InZnCe (P6₃/mmc)
functional: PBEsol
remark: doubtful
magnetization M: 0.26 μ_B/atom

full-Heusler GaCo₂Fe
functional: r²SCAN+SOC
magnetization M: 1.29 μ_B/atom
experimental value: saturation moment per atom 1.292 μB

Au₅Fe (Cmmm)
functional: PBEsol
remark: not the ground state
magnetization M: 0.52 μ_B/atom

Ni2Co3Ru5 (Amm2), Amm2 order with 60% unlike pairs
functional: PBEsol
magnetization M: 0.28 μ_B/atom

Al₂CoPt₂FeMn₂ (P4̄m2)
functional: PBEsol
magnetization M: 1.13 μ_B/atom

NpSe (Pm3̄m)
functional: r²SCAN
magnetization M: 2.49 μ_B/atom

Co₅Pt₂Fe₂Mn (P4mm)
functional: optB88-vdW
magnetization M: 1.66 μ_B/atom

PtSn₂VS₈ (P2/m)
functional: rev-vdW-DF2
magnetization M: 0.08 μ_B/atom